DFT results

- LaYV2O8 (I-4): PET-OMAD-S (machine-learned potential) volume 12.5 Å³/atom
- hexagonal tantalum diboride, ε_[11-20] = -2%, uniaxial: HSE06 volume 9.0 Å³/atom; vs experiment: unstrained TaB2 (P6/mmm): volume 8.81 Å³/atom (diffraction)
- tetragonal LaRu₂SiAs (I4mm, No. 107), under biaxial strain of -0.5% in the (001) plane: PBEsol volume 17.6 Å³/atom
- tetragonal ordered Sc₀.₆Al₀.₄N (I4/mmm, No. 139): PBEsol volume 10.2 Å³/atom